First-principles data

When RbYbBr₃ [Pm-3m, cubic] is calculated with r2SCAN+SOC, the volume is 35 Å³/atom.
We ran r2SCAN-L on a two-dimensional crystal of Zr₂S₃Se and found that its mean electron effective mass is 0.51 m_e.
We ran GGA-PBEsol on NbCo2Cu [I4/mmm] (on the lattice of MoCo2Cu) and found that its mean distance to the nearest neighbour is 2.506 Å and its mean distance from the Nb site to its 12 nearest neighbours is 2.536 Å.
When LaAlSe₂ [Cm, monoclinic] (at 3 GPa) is calculated with evGW0@r2SCAN (remark: doubtful), the theoretical band gap is 1.1 eV.
We ran r²SCAN on Ga3AlN4 [P3m1] (+1.6% uniaxial strain along [0001]) and found that its hole mass (harmonic mean over directions) is 0.625 m_e, its energy relative to the unstrained cell is 3.219 meV/atom and its uniaxial stress, positive in tension is 5.931 GPa.
We ran r2SCAN+D3(BJ) on Rb₂KCu₃Bi₂ [R-3m, rhombohedral] (remark: doubtful) and found that its mean electron effective mass is 0.23 m_e.
We ran GGA-PBEsol on Pb3HgS4 [Pmm2] and found that its volume is 25 Å³/atom.
We ran evGW@r2SCAN on SrVAlS4 [P4/nbm] and found that its theoretical band gap is 2.8 eV.
When FePdSe₄ [P-1, triclinic] is calculated with r²SCAN, the volume is 18 Å³/atom.
When Ta₂CrRu [P4/mmm, tetragonal] is calculated with GGA-PBEsol, the elastic Debye temperature is 368.0 K.
We ran HSE06 on Ir₃Pd [Pmmn, orthorhombic] (using the Co₃Pd cell parameters) and found that its theoretical band gap is 0.0 eV.
When BaLaNiSbO₆ [Cm, monoclinic] (at 2 GPa) is calculated with GGA-PBEsol (remark: doubtful), the hole mass (harmonic mean over directions) is 1.581 m_e.
When BaCaMn₄As₄ [Pm, monoclinic] (under biaxial strain of +2% in the (001) plane) is calculated with PBEsol+DMFT, the largest lasting moment of a d shell in the paramagnet is 3.375 μB and the largest instantaneous moment of a d shell is 3.570 μB.
When chalcopyrite AgAlS2 [I-42d] is calculated with MS-PBEl, the volume is 22 Å³/atom. In experiments on it, the volume is 20.80 Å³/atom (diffraction).
When KLiZn₃O₄ [Cm, monoclinic] is calculated with GW (G₀W₀@r2SCAN), the theoretical band gap is 3.5 eV.
We ran EAM (force field) on PtAg₁₅ [P-6m2, hexagonal] and found that its elastic constant C44 is 23.60 GPa, its Poisson's ratio (Hill average) is 0.355, its longitudinal speed of sound in a polycrystal is 3.595 km/s, its transverse speed of sound in a polycrystal is 1.704 km/s and its elastic Debye temperature is 222.2 K.